Formula & Space group & Case & Method & Remark & Result & experiment \\
\hline
Al$_{3}$CeNi$_{2}$ & P6/mmm & - & BEEF-vdW & - & spin moment of Ce 0.00 μB & - \\
portlandite (CaH$_{2}$O$_{2}$) & - & - & vdW-DF-cx & - & isotropic shear modulus 22.8 GPa; isotropic Young's modulus 56.9 GPa; isotropic Poisson's ratio 0.247; elastic constant C11 106 GPa; elastic constant C12 33.0 GPa; elastic constant C13 12.1 GPa & shear modulus 20.9 GPa (single crystal, Brillouin scattering), Young's modulus 51.4 GPa (single crystal, Brillouin scattering), Poisson's ratio 0.23 (single crystal, Brillouin scattering), C11 99.28 GPa (portlandite), C12 30.2 GPa (single crystal, Brillouin scattering), C13 8.4 GPa (portlandite, single crystal, Brillouin spectroscopy) \\
Cu3CdTi4O12 & Im-3 & - & LDA & - & spin moment of Cu 0.49 μB & - \\
Pb$_{2}$Pd & I4/mcm & - & PBE0 & - & formation energy -0.31 eV/atom & - \\
zincblende HgSe & - & - & r²SCAN+D3 & - & isotropic shear modulus 13.1 GPa; isotropic Young's modulus 36.2 GPa; isotropic Poisson's ratio 0.385; elastic constant C11 61.4 GPa; elastic constant C12 48.2 GPa; elastic constant C13 48.2 GPa & shear modulus 14.8 GPa (isotropic average of measured elastic constants), Poisson's ratio 0.361 (isotropic average of measured elastic constants), C11 62.2 GPa (zinc blende, 292 K, ultrasound), C12 44 GPa (300 K) \\
monoclinic CLi$_{2}$O$_{3}$ & - & - & RPBE & - & formation energy -1.81 eV/atom & formation enthalpy -1200 kJ/mol (thermochemical compilation) \\
O$_{18}$Se$_{5}$Sr$_{2}$V$_{3}$ & Pnma & - & r²SCAN+U & - & calculated least direct gap 2.42 eV & - \\
B$_{2}$CLuNi$_{2}$ & I4/mmm & - & r²SCAN+D3 & - & net magnetic moment 0.00 μB/atom & - \\
inverse spinel In$_{2}$MgS$_{4}$ & Imma & using the r²SCAN-relaxed structure & DD-r²SCANH with spin-orbit coupling & - & calculated least direct gap 2.44 eV & - \\
B$_{4}$O$_{7}$Pb & Pmn2$_{1}$ & - & rev-vdW-DF2 & - & lattice constant a 10.881 Å; lattice constant b 4.472 Å; lattice constant c 4.264 Å & a = 10.86, b = 4.463, c = 4.251 Å (293 K, diffraction, on the paper's own axes) \\
β-FeO$_{4}$S & - & - & optB88-vdW & in its own antiferromagnetic order & net magnetic moment 0.00 μB/atom & - \\
inverse spinel NiFe2O4 & Imma & - & PBEsol & - & formation energy -1.17 eV/atom & NiFe2O4 (cubic, Fd-3m): formation enthalpy -1077 kJ/mol \\
hexagonal Laves phase CaMg$_{2}$ & - & - & PBE0 & - & formation energy -0.12 eV/atom & formation enthalpy -0.136 eV/atom \\
B$_{4}$Ce & P4/mbm & - & vdW-DF3-opt2 & - & volume 10.4 Å³/atom & volume 10.64 Å³/atom (diffraction) \\
S$_{4}$Sc$_{2}$Zn thiospinel & - & using the r²SCAN-relaxed structure & PBE0 & - & calculated least direct gap 2.24 eV & optical gap 2.1 eV (spinel, optical absorption) \\
BaSm2Ti4O12 & Pm & - & r²SCAN+D3 & - & volume 12.1 Å³/atom & - \\
olivine-type Cd$_{2}$GeO$_{4}$ & - & using the r²SCAN-relaxed structure & HISS & - & calculated least direct gap 3.76 eV & - \\
Mg48Si34O85(OH)62 & Pm & - & PBE & - & isotropic shear modulus 36.3 GPa; isotropic Young's modulus 89.9 GPa; isotropic Poisson's ratio 0.239; elastic constant C11 62.2 GPa; elastic constant C12 11.0 GPa; elastic constant C13 13.3 GPa & - \\
Ca$_{3}$LiO$_{6}$Os & R$\bar{3}$c & - & PBE & - & formation energy -2.28 eV/atom & - \\
cubic SrF2 & Fm-3m & - & HSEsol & - & highest phonon at Γ with LO-TO splitting 394 cm⁻¹; LO phonon at Γ 394 cm⁻¹ & zone-centre LO phonon 382 cm⁻¹ (fluorite, 298 K) \\
marshite (CuI) & - & - & r²SCAN+D4 & - & lattice constant a 5.993 Å & a = 6.06 Å (zincblende) \\
ClFeO & Pmmn & - & PBE+U & - & spin moment of Fe 3.79 μB & - \\
Br$_{5}$Pb$_{2}$Rb & I4/mcm & - & r²SCAN+rVV10 & - & cohesive energy 3.13 eV per atom & - \\
Ba$_{2}$GdInTe$_{5}$ & Cmc2$_{1}$ & - & r2SCAN & - & spin moment of Gd 7.02 μB & - \\
NaOsO3 & Pnma & - & MS2 & - & formation energy -1.24 eV/atom & - \\
weissbergite (S$_{2}$SbTl) & P$\bar{1}$ & - & revPBE+D3 & D3 may have made this false & electronic permittivity 9.35 & electronic permittivity 10.732 (300 K, refractive index dispersion) \\
InNaO$_{6}$Te$_{2}$ & Pbca & - & r2SCAN & - & formation energy -1.48 eV/atom & - \\
Cs$_{2}$I$_{6}$Sn double perovskite & - & r2SCAN+rVV10 optimized structure & evGW0 & - & calculated least direct gap 1.74 eV & - \\
orthorhombic Sb$_{2}$Se$_{3}$ & Pnma & - & r²SCAN-L & without LO-TO splitting & highest zone-center phonon frequency 228 cm-1 & highest zone-centre phonon 213.3 cm⁻¹ (orthorhombic Pbnm, single crystal, Raman spectroscopy) \\
AsK$_{3}$Nb$_{2}$Se$_{11}$ & Cc & - & vdW-DF2 & - & calculated band gap 1.10 eV & - \\
Si$_{2}$Zr & Cmcm & - & r2SCAN & - & volume 16.8 Å³/atom & volume 16.79 Å³/atom (diffraction) \\
orthorhombic α-CCuNS & - & using the r²SCAN-relaxed structure & DD-RSH-CAM with spin-orbit coupling & - & calculated band gap 4.90 eV & CCuNS (beta, hexagonal (rhombohedral), R3m): band gap 3.6 eV (powder, UV-visible absorption) \\